Simulation summary

At the r²SCAN level, YFe₃ (R-3m) shows an electronic density of states near the Fermi level (within about 0.4 eV) of 0.757 states/eV per atom, a degree of spin polarisation around EF of -59.27 % and a maximum site-projected spin moment of 2.634 μ_B. When it is measured, the ordered moment is 1.77 μB (polycrystal, for Fe, 2 K, mean over Fe sites).